Simulation summary

Task: estimate the LDA result for an orthorhombic Ga2Al3AsSb4(100) slab in #44 (8.7 Å film) (remark: doubtful: it includes the strain energy of another functional's geometry).
Answer: surface formation energy 0.71 J/m2

Q: What does LDA give for a 2D slab of vanadium(III) oxychloride?
A: The work function φ is 5.35 eV.

Q: What does PBE+rVV10L give for a sheet of Hf2SSe2Te in Pm (2 layers) (remark: doubtful)?
A: The work function φ is 4.92 eV.

Measurements on TiO2 (P42/mnm) find a = 4.594 Å (rutile).
Q: What does PBEsol give for rutile titanium dioxide?
A: The unit-cell edge length a is 4.598 Å and the lattice parameter c is 2.947 Å.

Task: estimate the PBE result for a tetragonal WPt3(100) slab in #139 (9.8 Å film).
Answer: work function φ 5.31 eV

Q: What does PBEsol give for tetragonal Mn2NiZn in #123 (remark: without LO-TO splitting)?
A: The maximum zone-center phonon frequency (no LO-TO splitting) is 251 cm⁻¹.

Task: estimate the r²SCAN+SOC result for a (10-11) slab of ThCu2 (about 10 Å thick, with Au for the outermost Cu).
Answer: work function φ 3.66 eV

Q: What does PBEsol give for a 2D slab of Pb8Se5S3?
A: The electron affinity is 3.17 eV.

Task: estimate the WC result for the (100) surface of MgCd4S4Te in I-4m2 (8.6 Å film).
Answer: IP 5.21 eV

Task: estimate the PBE result for a bismuth-I(11-20) slab (13.7 Å film).
Answer: density of states N(E) averaged over approximately EF ± 0.2 eV 0.315 states/eV per atom

Task: estimate the LDA result for a 2D slab of monoclinic SnPt4Se10 in #12 (2 layers).
Answer: electron affinity 4.99 eV

In experiments on MoO3 (Pnma), the ionisation energy is 9.5 eV.
Q: What does r²SCAN+rVV10 give for a sheet of α-MoO3 in Pnma (1 layer)?
A: The IP is 8.85 eV.